First-principles data

| Crystal | Symmetry | Case | Theory | Remark | Result | lab value |
|---|---|---|---|---|---|---|
| Nb₂CP MAX phase(11-20) | - | 8.2 Å thick film | r²SCAN | - | D(E) averaged from about 0.2 eV below to about 0.2 eV above EF 0.592 states/eV per atom | - |
| ordered Hf₀.₁₂₅Ti₀.₈₇₅Si | Pm | neutral Ti vacancy (VTi) (site 6 of 7), 32-atom host supercell, chemical potentials taken from the elemental phases | optB86b-vdW | doubtful: it includes the strain energy of another functional's geometry | defect formation energy 3.38 eV | - |
| Ni₂MnGa intermetallic | I4/mmm | - | r²SCAN | - | D(E) averaged from about 0.2 eV below to about 0.2 eV above EF 0.375 states/eV per atom; avg. Fermi velocity vF 6.352 10⁵ m/s; DOS spin polarization near EF 2.05 %; maximum local spin moment 3.502 μ_B | Ni2MnGa (Fm-3m): ordered moment = 3.05 μB (for Mn, 220 K, powder neutron diffraction) |
| cobalt monoboride(001) | Pnma | 5.8 Å thick film | r²SCAN | - | work function φ 5.15 eV | - |
| RuIr | P-6m2 | (11-20) surface, 9.5 Å film | DFT-LDA | - | D(E) averaged from about 0.2 eV below to about 0.2 eV above EF 1.377 states/eV per atom | - |
| orthorhombic platinum silicide(010) | Pnma | 5.4 Å thick film | GGA-PBEsol | - | work function φ 4.88 eV | PtSi (Pnma): work function = 4.97 eV |
| Si5C2Ge3 | Cm | (010) surface, 3.5 Å film | GGA-PBEsol | - | surface energy σ 0.78 J m-2 | - |
| manganese iron telluride MnFeTe₂ | P-4m2 | two-dimensional crystal, number of layers: 2 | DFT-LDA | - | energy of cleavage 0.36 J m-2 | - |
| magnesium cadmium zinc sulfide MgCd₂ZnS₄ | P3m1 | - | GGA-PBEsol | - | calculated energy band gap 1.46 eV | - |
| nickel indium bismuth antimonide Ni₆In₂BiSb | Pmm2 | - | GGA-PBEsol | - | D(E) averaged from about 0.4 eV below to about 0.4 eV above EF 0.594 states/eV per atom; G_VRH 50.40 GPa; Hill-averaged Young's modulus 134.4 GPa; Voigt-Reuss-Hill Poisson ratio ν_VRH 0.334 | - |
| ordered AlP₀.₅As₀.₅(11-20) | R3m | 4.0 Å thick film | SevenNet-l3i5 (machine-learned potential) | - | surface energy σ 0.65 J m-2 | - |
| ordered Mg₀.₂₅Zn₀.₇₅O | Pm-3m | - | MACE-MPA-0+D3(BJ) (machine-learned potential) | - | volume 9.8 Å3/atom | - |
| rock-salt zirconium nitride | Fm-3m | - | GGA-PBEsol | - | volume 11.8 Å3/atom | volume = 11.99 Å³/atom (diffraction) |
| Cd2HgZn2S5 | R3m | neutral O interstitial, 30-atom cell | r²SCAN | doubtful: the cell, or its vacuum, may be too small for this result | maximum atomic displacement in the host lattice 1.022 Å | - |
| scandium indium aluminum nitride ScInAlN₃ | P-3m1 | C-for-N substitution (CN) (next to 6 In), substitution level 1/24 | r²SCAN | - | cell length a 3.120 Å; c-axis length 15.42 Å; average distance from the dopant site to its 6 nearest neighbors 2.289 Å; ΔV_atom/V_atom 0.424 % | - |
| ordered W₀.₃₇₅Mo₀.₆₂₅N | P-6m2 | S-for-N substitution (SN) (site 4 of 4), with 12.5% sulfur | LAK | - | D(E) averaged from about 0.4 eV below to about 0.4 eV above EF 0.455 states/eV per atom | - |
| ordered Si₀.₈₇₅Ge₀.₁₂₅ | P-43m | - | Tersoff (force field) | - | transverse elastic wave velocity in the polycrystal 4.391 km/s; elastic-constant Debye temperature TD 532.7 K | - |
| W₆RhPt intermetallic | P4/mmm | Ga-for-Pt substitution (GaPt), substitution level 1/4 | GGA-PBEsol | - | cell length a 3.947 Å; c-axis length 7.849 Å; average distance from the dopant site to its 12 nearest neighbors 2.790 Å; ΔV_atom/V_atom -0.113 % | - |
| sodium hydrogen sulfide | P2₁/m | neutral H vacancy (VH), 36-atom host supercell | HSE | - | calculated widest DOS gap near the Fermi level EF 2.864 eV; calculated ε(lowest unoccupied) − ε(highest occupied) 1.459 eV; total spin magnetic moment of the cell 1 μ_B; maximum local spin moment 0.501 μ_B | - |
| FeCr2S4 | Fd-3m | neutral Fe-on-Cr antisite, 28-atom cell | GGA-PBEsol | - | average outward relaxation of the first-neighbor shell around the defect -0.007 Å; maximum atomic displacement in the host lattice 0.035 Å | - |
| löllingite-type ruthenium diarsenide(100) | - | 5.4 Å thick film | GGA-PBE | - | surface energy σ 1.89 J m-2 | - |
| rucklidgeite (PbBi2Te4) | R-3m | sheet, 1 layer | r2SCAN+rVV10 | - | EA 4.29 eV | - |
| Pd₃AuSn₂ intermetallic | P-3m1 | neutral Au vacancy (VAu), 36-atom host supercell, chemical potentials taken from the elemental phases | GGA-PBEsol | - | defect formation energy 0.51 eV | - |
| indium gallium arsenide In₂GaAs₃ | - | film, in (11-20) orientation,, around 11 Å thick, {110} surface in the parent cubic setting, substitutional Sb on the outermost As sites | optB86b-vdW | - | calculated energy band gap 0.53 eV | - |